DFT results

Calculations on hexagonal Sr₂Ca₃Ga₅Si₅ (P6̄m2) with r2SCAN+rVV10 yield a mean atomic volume of 22.2 A^3/atom.

Calculations on Sn2SCl2 (Fdd2) with r2SCAN meta-GGA yield a mean atomic volume of 29.0 A^3/atom.

Calculations on cubic Na₄Au₃ (I4̄3d) with GGA-PBEsol yield a mean atomic volume of 23.4 A^3/atom.

Calculations on rhombohedral BaHfF₆ (R3̄) with r2SCAN meta-GGA yield a mean atomic volume of 14.8 A^3/atom.

With r2SCAN meta-GGA, we obtain for CaSnO3 (R3c) a mean atomic volume of 12.6 A^3/atom. In the lab, CaSnO3 (Pm-3m) shows a volume of 10.97 Å³/atom (diffraction).

Calculations on orthorhombic Ag₂SrSiSe₄ (I222) with r2SCAN meta-GGA yield a mean atomic volume of 25.2 A^3/atom.

Calculations on monoclinic AgCO₂ (P2₁/c) with r2SCAN+rVV10 yield a mean atomic volume of 11.6 A^3/atom. Experiment gives it a volume of 12.44 Å³/atom (300 K, diffraction).

Calculations on orthorhombic PbGeS₃ (Pnma) with r2SCAN meta-GGA yield a mean atomic volume of 22.1 A^3/atom.

Calculations on tetragonal ordered Cs₂.₅K₀.₅As (P4/mmm) with r2SCAN+rVV10 yield a mean atomic volume of 40.5 A^3/atom.

With rev-vdW-DF2, we obtain for monoclinic AlIBr₄ (C2/m) a mean atomic volume of 37.1 A^3/atom.

Calculations on orthorhombic GeOsS (Pmn2₁) with GGA-PBEsol yield a mean atomic volume of 15.8 A^3/atom.

Calculations on double perovskite Ca₂AlTaO₆ with r2SCAN meta-GGA yield a mean atomic volume of 11.1 A^3/atom.

Calculations on monoclinic LiGe₂O₃(OH)₃ (Cm) with r2SCAN+rVV10 yield a mean atomic volume of 8.2 A^3/atom.

Calculations on As2O (Pmn21) with rev-vdW-DF2 yield a mean atomic volume of 18.2 A^3/atom.

Calculations on cubic PtPbBi (F4̄3m) with r2SCAN+rVV10 yield a mean atomic volume of 25.6 A^3/atom.

With GGA-PBE, we obtain for MgMoPt (F-43m) a mean atomic volume of 18.7 A^3/atom.